CuNa5O2Te (P4/mmm), +2.4% shear strain between [100] and [001] / HSE06 / calculated direct band gap 2.918 eV / hole effective mass (harmonic mean over directions) 0.841 m_0 / energy relative to the unstrained structure 0.393 meV/atom / shear stress τ 0.266 GPa
ScTa5 (P-62m), at 1 GPa / PET-OMAD-S (machine-learned potential) / enthalpy relative to the Cm phase 37.03 meV/atom
PRu (Immm) / r2SCAN / bulk modulus K 218 GPa
BaO6PbTa2 (P4/mmm), +2% biaxial strain in the (001) plane / MACE-MPA-0 (machine-learned potential) / energy relative to the unstrained structure 10.53 meV/atom / mean in-plane stress σ_∥ (positive = tensile) 5.842 GPa
double perovskite Ca3O6W, +2.4% uniaxial strain along [100] / HSE06 / calculated bandgap energy 4.60 eV; vs measured: unstrained Ca3O6W (P21/c): band gap 3.6 eV (powder, diffuse reflectance)
AgBa2O6Sb (I4/m), +1.2% uniaxial strain along [001] / PBEsol / energy relative to the unstrained structure 0.481 meV/atom / longitudinal stress in uniaxial tension (+) or compression (−) 0.888 GPa
AgNi7 (Fm-3m) / r2SCAN / average volume per atom 11.4 A^3/atom
CSc6 (P-31m) / PBEsol / average volume per atom 21.3 A^3/atom
MnNi2P (P4/mmm) / PET-OMat-S (machine-learned potential) / average volume per atom 11.0 A^3/atom
H4P2Yb (I41/amd) / HSE06 / electron band mass 0.49 m_0
Cr2HfN2Ti (Pm) / r2SCAN (remark: doubtful) / mass density 8.413 g cm⁻³ / average nearest-neighbor distance 2.030 Å / unit-cell edge length a 4.728 Å / lattice constant b 2.970 Å / cell length c 5.039 Å / lattice angle β of the conventional cell 91.41 °
GdIn2 (P6/mmm) / r2SCAN+SOC / electronic density of states near the Fermi level (within about 0.2 eV) 0.468 states/eV per atom / largest atomic spin magnetic moment 6.883 μB / maximum on-site orbital magnetic moment (absolute value) 0.003 μB
MoNb2ReSe8 (P3m1), -3% biaxial strain in the (0001) plane / rev-vdW-DF2 / electronic density of states near the Fermi level (within about 0.4 eV) 0.578 states/eV per atom
Mo7Ta (P4/mmm), -2.4% uniaxial strain along [110], other dimensions held / EAM (force field) / energy relative to the unstrained structure 12.65 meV/atom / longitudinal stress in uniaxial tension (+) or compression (−) -10.77 GPa
Al5Ni2Ti (P2/m) / MACE-MPA-0 (machine-learned potential) / average volume per atom 14.1 A^3/atom
Ca3OSi (Pnma), at 3 GPa / r2SCAN / calculated bandgap energy 0.25 eV; vs measured: Ca3OSi (Pnma) at ambient pressure: band gap 0.87 eV (powder, diffuse reflectance)
H6SnTi (Fm-3m) / PBEsol+DMFT / largest long-lived d-shell local moment in the paramagnetic state 2.076 μB / largest equal-time local magnetic moment of any d shell 2.277 μB
IrLiSnTi (F-43m) / PBEsol / ΔH_f -0.71 eV per atom
AlC2Cr2Zr (P63/mmc), on the lattice of TiCr2AlC2 / PET-OMat-S (machine-learned potential) / bulk modulus K 230 GPa
C14H8Se2 (P21/c) / HLE17 / electron band mass 2.75 m_0
AlS (Pnnm) / HSE06 / calculated direct band gap 2.824 eV / hole effective mass (harmonic mean over directions) 0.918 m_0
Cl4Cs2O2U (C2/m), +4.5% biaxial strain in the (010) plane / HSE06 / calculated direct band gap 4.268 eV
Ca4O11Zr4 (Amm2) / MACE-MPA-0 (machine-learned potential) / ΔH_f -3.21 eV per atom
Sn2Te5 (C2/m) / LDA (remark: doubtful: it includes the strain energy of another functional's geometry) / ΔH_f -0.03 eV per atom
CoRh5 (P-3m1), -0.5% biaxial strain in the (0001) plane / rVV10 / average volume per atom 13.9 A^3/atom
Ag2Au6GaSb (C2) / HISS / average volume per atom 18.1 A^3/atom
CH4N2O (Pnma) / HSE06+D3 / calculated bandgap energy 6.90 eV
C2H18CdN2O12S2 (P-1), at 1 GPa / LDA / calculated bandgap energy 4.59 eV
Au5In (P2/m) / HSE06 / electronic density of states near the Fermi level (within about 0.2 eV) 0.239 states/eV per atom / ΔE (vs. R32 phase) 3.72 meV/atom
NbW3Se7Te (P3m1), -1.5% uniaxial strain along [1-100] / HSE06+D3(BJ) / average volume per atom 19.6 A^3/atom
Au2CdGeTe4 (I-42m) / SCAN / electronic density of states near the Fermi level (within about 0.2 eV) 0.111 states/eV per atom
β-PbO (Pbcm) / r2SCAN+D3(BJ) / electron band mass 0.34 m_0